Computed values

Formula, Space group, System, Functional, Remark, Result, experiment
PtScMg, P-62m, "(10-10) facet, 12.3 Å thick film", r2SCAN, -, N(E) within ~0.2 eV of EF 0.729 states/eV per atom, -
AlNi2P, P21/c, "(010) facet, 8.2 Å thick film", PBEsol, -, surface energy 1.70 J m-2, -
CuAu4, I4/mmm, "(001) facet, 9.7 Å thick film", HSE06, -, vacuum work function 5.09 eV, -
RbK2NbO4, I-42m, "(100) surface, 5.9 Å film", r2SCAN, doubtful: it includes the strain energy of another functional's geometry, surface energy 0.32 J m-2, -
In6Rh5, Immm, "(001) facet, 20.3 Å thick film", HSE06, -, vacuum work function 4.44 eV, -
Sb2Te5, -, "V_Te^{0} (3-fold site) in a sheet, 35-atom host supercell", r2SCAN, -, calculated largest eigenvalue gap in the neighborhood of the Fermi level 0.566 eV; calculated HOMO-LUMO energy gap ΔEHL 0.566 eV, -
YTlSeTe, P-6m2, -, PET-OMAD-S (machine-learned potential), -, E_f -1.19 eV atom⁻¹, -
Sr2Au, Pnnm, "(001) surface, 6.7 Å film", MS-PBEl, -, vacuum work function 2.61 eV, -
PdSi3P4, I-42m, "V_P^{0}, 32-atom host supercell", PBEsol, doubtful, total spin magnetic moment of the cell 0.127 Bohr magnetons; highest spin moment of any atom 0.026 Bohr magnetons, -
BiIn2IrO8, Cmmm, "(010) facet, 10.4 Å thick film", optB88-vdW, not the ground state, calculated bandgap 0.00 eV, -
In2CdO4, I41/amd, "Na_Cd, 1 out of 4", BLYP, -, total spin magnetic moment of the cell 1 Bohr magnetons; highest spin moment of any atom 0.110 Bohr magnetons, -
bcc V, -, "Y_V, 1 out of 32", r2SCAN, -, unit-cell edge length a 3.014 Å; ⟨d⟩ from the doped site to its 8 NNs 2.765 Å; volume change per atom 2.851 %, -
M-TaYO4, -, "Sc_Ta, 1 out of 4", DD-RSH-CAM, doubtful, calculated largest eigenvalue gap in the neighborhood of the Fermi level 3.670 eV, undoped TaYO4 (C2/c): band gap = 5.0 eV (transmittance)
VSr3N3, Cmcm, "N_i^{0}, 28-atom host supercell", HSE06, -, largest displacement magnitude among host-lattice atoms 0.269 Å, -
Cu4Zr3Si4, C2/m, "Ta_Zr (12-fold site), 1 out of 9", WC, -, N(E) within ~0.4 eV of EF 0.436 states/eV per atom, -
ordered RhAl0.5Ga0.5, P21, -, PBEsol, -, atomic volume 13.7 Å³/atom, -
Ba2IrMnO6, Fm-3m, -, LDA, -, N(E) within ~0.4 eV of EF 0.659 states/eV per atom; spin polarization near the Fermi level 46.58 %; highest spin moment of any atom 3.165 Bohr magnetons, -
Sc6S5, C2/m, "(110) facet, 5.2 Å thick film", r2SCAN, -, N(E) within ~0.2 eV of EF 0.759 states/eV per atom, -
Zn2Cu2Ca, I4/mmm, -, SevenNet-0 (machine-learned potential), -, compression modulus 61 GPa, -
MoVTi2C4, R3m, -, r2SCAN+SOC, -, N(E) within ~0.4 eV of EF 0.415 states/eV per atom, -
Ti12RuSi23, P2, -, HSE06, -, N(E) within ~0.4 eV of EF 0.310 states/eV per atom, -
AgBC4P2N2, Cmm2, -, HSE06, -, crystallographic density Dx 1.857 g/cm³; mean nearest-neighbour distance 1.453 Å; unit-cell edge length a 8.277 Å; lattice constant b 9.178 Å; lattice constant c 6.043 Å; average nearest-neighbor distance for nitrogen atoms 1.152 Å, -
W3NbS2Se6, Imm2, "Al_W (next to 6 Se), 1 out of 6", optB88-vdW, -, N(E) within ~0.4 eV of EF 0.536 states/eV per atom, -
Sn2Se3, R-3m, "two-dimensional structure, 1-layer", r2SCAN+D3(BJ), -, mean nearest-neighbour distance 2.773 Å; distance between the outermost atomic planes 6.583 Å; unit-cell edge length a 3.982 Å, -